First-principles data

Formula; Space group; Case; Theory; Atomic volume [A^3/atom]; measured
C4Cl6; C2/m, no. 12; -; HSE06+D3(BJ); 25.4; -
Cu2MgGeSe4; I-4, no. 82; -; DFT (r2SCAN); 22.6; -
L12 AlPt3; -; ε_biax = -2% in the (111) plane; DFT (PBEsol); 14.1; -
Sc2C (scandium carbide); P-3m1, no. 164; at 16 GPa; DFT (r2SCAN); 15.6; -
SnAs4Se7; P-3m1; +1.2% uniaxial strain along [11-20]; r2SCAN+rVV10; 23.7; -
BaCaPb4; Pnma; -; PET-OMat-S (machine-learned potential); 34.7; -
ZrSnSe4; Imm2; -; r2SCAN+rVV10; 26.6; -
C22H19NOSe; P1; at 2 GPa; MACE-MPA-0+D3(BJ) (machine-learned potential); 9.6; C22H19NOSe (P1) at ambient pressure: volume 10.32 Å³/atom (100 K, diffraction)
C6H22N2O6P2; P21/c, no. 14; -; rVV10; 8.2; volume 8.55 Å³/atom (183 K, diffraction)
Pt5Ag3 intermetallic; Amm2, no. 38; ε_biax = +0.5% in the (001) plane; PET-OMat-S (machine-learned potential); 16.3; -
Zn3MgSTe3; Amm2, no. 38; -1% axial strain in the [100] direction; DFT (r2SCAN); 27.2; -
Zn2Pd6B (zinc palladium boride); Fm-3m, no. 225; -; mBEEF; 13.9; -
Ni2Sn3 intermetallic; P-3m1, no. 164; -; DFT (PBEsol); 18.5; -
MgTi3Fe4 intermetallic; R-3m, no. 166; -; EAM (force field); 14.8; -
LiSc2OsO6 (lithium scandium osmium oxide); P21/c, no. 14; -; MACE-MPA-0 (machine-learned potential); 10.7; -
Ca2Sr2Sb2S; I4/mmm, no. 139; -; DFT (r2SCAN); 33.1; -
Rb4SnPb3Br12 (rubidium tin lead bromide); I4/m, no. 87; -; MACE-MPA-0+D3(BJ) (machine-learned potential); 38.4; -
Si3C2Ge; Cm; -0.75% biaxial strain in the (001) plane; SevenNet-l3i5 (machine-learned potential); 13.5; -
AgInSe2 (silver indium selenide); P42/m, no. 84; -1% axial strain in the [100] direction; PET-MAD-S 1.6 (machine-learned potential); 33.2; unstrained AgInSe2 (I-42d): volume 27.00 Å³/atom (diffraction)
ordered AlP0.8As0.2; R-3m, no. 166; -; hybrid DFT (HSE06); 16.4; -
Pb2ZnWO6; Fm-3m; -; r2SCAN+rVV10; 12.6; -
Pd6SbTe2; I4mm, no. 107; at 5 GPa; DFT (r2SCAN); 18.4; -
V3Co7 intermetallic; C2/m, no. 12; ε_biax = -0.5% in the (100) plane; PET-OMAD-S (machine-learned potential); 10.5; -
Nb3AlN2 (niobium aluminum nitride); P63/mmc, no. 194; -; HSEsol; 12.7; -